Computed values

| crystal | space group | case | observed | theory | remark | result |
|---|---|---|---|---|---|---|
| Nb1 S4 Sn1 | P-6m2, No. 187 | - | - | DFT (LDA) | - | bulk modulus B_0 59 GPa |
| Fe1 Ni6 Pt1 | Pmm2, No. 25 | (001) in-plane biaxial strain of +0.5% | - | DFT (LDA) | - | density of electronic states g(E) within roughly 0.2 eV on either side of the Fermi level 1.276 states/eV per atom; degree of spin polarisation around E_F -68.53 %; maximum atom-resolved spin moment 2.866 μB |
| Al1 Ga5 P6 | C222, No. 21 | biaxially strained by +2.4% in the (001) plane, cell otherwise fixed | - | HSE06@PBE | - | calculated smallest direct gap 2.194 eV |
| SiC (silicon carbide) | P-6m2, No. 187 | - | SiC (R3m): volume = 10.33 Å³/atom (diffraction) | optB86b-vdW | - | volume per atom 9 Å^3/atom |
| HfZrO4 | P-4m2 | - | - | optB86b-vdW | without LO-TO splitting | highest-frequency Γ mode without LO–TO splitting 654 cm-1 |
| Cd1 Ga2 O6 Zn2 | R3m, No. 160 | - | - | DFT (PBE) | - | mass per unit volume 5.926 g/cm3; mean NN distance 1.997 Å; a-axis lattice constant 3.270 Å; unit-cell edge length c 43.44 Å; average distance from the Ga site to its first coordination shell 2.034 Å |
| KNbCl6 | F-43m | - | - | hybrid DFT (HSE06) | - | calculated band-gap energy 3.0 eV |
| Al3 As2 Sb1 | P3m1, No. 156 | biaxially strained by +1% in the (0001) plane, cell otherwise fixed | - | DFT (PBEsol) | without LO-TO splitting | highest-frequency Γ mode without LO–TO splitting 366 cm-1 |
| O6 Pb2 Re1 Zn1 | Fm-3m, No. 225 | - | - | SevenNet-l3i5 (machine-learned potential) | - | volume per atom 13 Å^3/atom |
| Cd1 Mg2 O8 Zn5 | Cm, No. 8 | (001) in-plane biaxial strain of -1% | - | DFT (PBEsol) | - | calculated smallest direct gap 0.806 eV |
| ZnS (zinc sulfide) | P6_3mc, No. 186 | - | ZnS (phase not stated): band gap = 3.67 eV | HSE06@PBE | - | calculated band-gap energy 3.4 eV |
| O6 Ru1 Sn1 Sr2 | P4/mmm, No. 123 | P = 5 GPa | - | r2SCAN+rVV10 | - | net spin moment 0.2 Bohr magnetons per atom |
| Ba3 O9 Sn1 Ti2 | Cmmm, No. 65 | - | - | CHGNet 0.3.0+D3(BJ) (machine-learned potential) | - | volume per atom 13 Å^3/atom |
| monoclinic CuF2 | P21/c | - | ordered moment = 0.75 μB (for Cu, at 1.9 K, by neutron diffraction, on a powder) | PBE+D3 | not the ground state | maximum atom-resolved spin moment 0.730 μB |
| CaFeSiO4 | Pnma | - | - | PBE+U | - | maximum atom-resolved spin moment 3.750 μB |
| Cu2PbO2 | C2/c | - | - | mBJ | doubtful | hole conductivity effective mass (directional harmonic mean) 2.236 m0 |
| NaCl (sodium chloride) | - | - | volume = 21.99 Å³/atom (293 K, diffraction) | DFT (PBE) | - | volume per atom 23 Å^3/atom |
| Ir1 Pt1 | R-3m, No. 166 | (10-10) in-plane biaxial strain of +1.5% | - | WC | - | density of electronic states g(E) within roughly 0.2 eV on either side of the Fermi level 1.413 states/eV per atom; average Fermi velocity 4.575 10⁵ m/s |
| ilmenite-type manganese titanate | - | (0001) in-plane biaxial strain of -4.5% | - | hybrid DFT (HSE06) | - | calculated band-gap energy 2.7 eV |
| Rb5AgTe3 | P-62m | - | - | DFT (PBEsol) | - | calculated smallest direct gap 1.138 eV |
| Mn1 Ni1 Zr1 | Amm2, No. 38 | - | - | DFT (PBE) | - | enthalpy of formation -0.3 eV/atom |
| Fe1 Ru1 | R-3m, No. 166 | - | - | DFT (PBE) | not the ground state | enthalpy of formation 0.2 eV/atom |
| Ba2 O6 Ti1 Zr1 | P4/mmm, No. 123 | P = 16 GPa | - | DFT (PBEsol) | - | electron effective mass 0.54 m0 |
| ordered SnS1.5Se0.5 | Pmc2_1, No. 26 | uniaxial strain ∥ [010]: +2% | - | SevenNet-0+D3(BJ) (machine-learned potential) | - | total energy per atom referenced to zero strain 2.317 meV per atom; σ_uniaxial (tensile > 0) 1.587 GPa |